Calculated properties

triclinic As2S3 (P-1, No. 2), -2.25% uniaxial strain along [100], other dimensions held by MACE-MPA-0+D3(BJ) (machine-learned potential) → strain-induced change in total energy 2.212 meV per atom, σ (uniaxial, tension positive) -1.353 GPa
tetragonal CuSi2 (I4/mcm, No. 140) by r²SCAN → mean atomic volume 13.6 Å³ per atom
cubic CsLi2Sb (Fm-3m, No. 225) by SCAN → hole effective mass (harmonic mean over directions) 0.250 mₑ
hexagonal Al5Nb (P6_322, No. 182) by AM05 → mean atomic volume 16.0 Å³ per atom
trigonal SeSiSr3 (P3m1, No. 156) by LDA (VWN) → calculated lowest direct band-gap energy E_dir 0.550 eV
orthorhombic IrMoO8Ru2 (Pmmm, No. 47) by GGA-PBE → density of states within about 0.4 eV of the Fermi energy 0.615 states/eV per atom, spin polarisation of the electronic states near the Fermi level 8.65 %, largest single-site spin moment (m_max) 0.902 Bohr magnetons
tetragonal ordered PbSe0.5Te0.5 (P4mm, No. 99), +1% uniaxial strain along [001] by DFT-LDA → mean atomic volume 30.4 Å³ per atom
monoclinic ordered SnS1.5Se0.5 (Pm, No. 6) by vdW-DF2 → mean atomic volume 26.7 Å³ per atom
rhombohedral InSbSe3 (R3m, No. 160) by r²SCAN → electron band mass 0.18 mₑ
cubic Ga4MgO8Zn (F-43m, No. 216) by WC → calculated electronic band gap 2.77 eV; vs measured: Ga4MgO8Zn (alloy, Fd-3m): band gap 4.75 eV (optical absorption)
PbFeO2 (P4/mmm) by GGA-PBE → net spin moment 0.78 μB/atom
cubic CsKO (F-43m, No. 216), -0.8% biaxial strain in the (111) plane by MACE-MPA-0 (machine-learned potential) → strain-induced change in total energy -2.823 meV per atom, ⟨σ∥⟩ (tension positive) 1.464 GPa
cubic ordered InSb0.25As0.75 (P-43m, No. 215), +2% biaxial strain in the (001) plane by GGA-PBEsol → mass per unit volume 5.566 g/cm³, mean nearest-neighbour distance 2.679 Å, shortest As–neighbor distance in the first coordination shell 2.664 Å, maximum first-shell bond length around arsenic 2.667 Å, strain perpendicular to the (001) plane -2.344 %
rhombohedral BrO3Rb (R3m, No. 160) by GGA-PBE → lattice parameter a 6.291 Å, mass per unit volume 3.571 g/cm³, mean nearest-neighbour distance 1.968 Å; vs measured: a = 6.218, c = 8.099 Å
tetragonal Ba3Fe2O5S (P4/mmm, No. 123) by MACE-MPA-0 (machine-learned potential) → bulk modulus B 77 GPa
orthorhombic Ba2BiO6Ta (Pmm2, No. 25), +3% uniaxial strain along [001] by PET-MAD-S 1.6 (machine-learned potential) → mean atomic volume 17.7 Å³ per atom
trigonal HfPtSSe3 (P3m1, No. 156) by DFT-LDA → density of states within about 0.2 eV of the Fermi energy 0.117 states/eV per atom
MgGeO3 (P4mm) by PBE+D3(BJ) (remark: without LO-TO splitting) → highest phonon wavenumber at q = 0 (without LO–TO splitting) 754 cm^-1; vs measured: MgGeO3 (R-3): highest zone-centre phonon 719 cm⁻¹ (powder, 293 K, Raman spectroscopy)
tetragonal As3GaIn2 (I-4m2, No. 119), +3% biaxial strain in the (001) plane by GGA-PBEsol → strain-induced change in total energy 11.01 meV per atom, ⟨σ∥⟩ (tension positive) 2.201 GPa
monoclinic CdPb3Se4 (C2/m, No. 12), +3% biaxial strain in the (100) plane, other dimensions held by rSCAN → strain-induced change in total energy 17.11 meV per atom, ⟨σ∥⟩ (tension positive) 3.060 GPa
hexagonal AgGa2Zr6 (P-62m, No. 189), on the lattice of Zr6CoGa2 by GGA-PBEsol → density of states within about 0.2 eV of the Fermi energy 0.985 states/eV per atom
tetragonal Hf2N4TiV (P4mm, No. 99), -1.2% uniaxial strain along [100] by r²SCAN → calculated electronic band gap 0.00 eV
cubic double perovskite Ba2NbO6Y, +1.5% biaxial strain in the (110) plane, other dimensions held by HSE06@PBE → calculated electronic band gap 4.71 eV; vs measured: unstrained Ba2NbO6Y (Fm-3m): band gap 3.8 eV (powder, diffuse reflectance)
triclinic B2Hg2O5 (P-1, No. 2) by GGA-PBE → mass per unit volume 5.590 g/cm³, mean nearest-neighbour distance 1.515 Å, lattice parameter a 4.075 Å, b-axis length 7.842 Å, cell parameter along the c axis 10.04 Å, mean distance d_avg of the 6 nearest atoms from the Hg site 2.675 Å